Computed values

According to MEAM (force field), Co5Cu (P2/m) has a volume of 11.3 Å³/atom.
According to r2SCAN, Sn5Si3Ge2 (Cm) has a volume of 27.7 Å³/atom.
At the WC level, SnMgS2 (I-42d) shows a volume of 27.8 Å³/atom.
According to PET-MAD-S 1.6 (machine-learned potential), Ti2Pt3 (Cmcm) has a volume of 15.7 Å³/atom.
At the r2SCAN+SOC level, HfPd2In (P4/mmm) (-0.8% biaxial strain in the (001) plane) shows a volume of 18.0 Å³/atom.
According to r2SCAN, Li2PbSnS2Se2 (P2) (-0.75% biaxial strain in the (001) plane) has a volume of 23.9 Å³/atom.
At the MACE-MPA-0+D3(BJ) (machine-learned potential) level, BaIn2O4 (R-3m) shows a volume of 17.4 Å³/atom. In experiments on BaIn2O4 (P21/c), the volume is 14.68 Å³/atom (diffraction).
At the r2SCAN-L level, L10 NiPt (P4/mmm) (+1.2% biaxial strain in the (100) plane) shows a volume of 13.5 Å³/atom.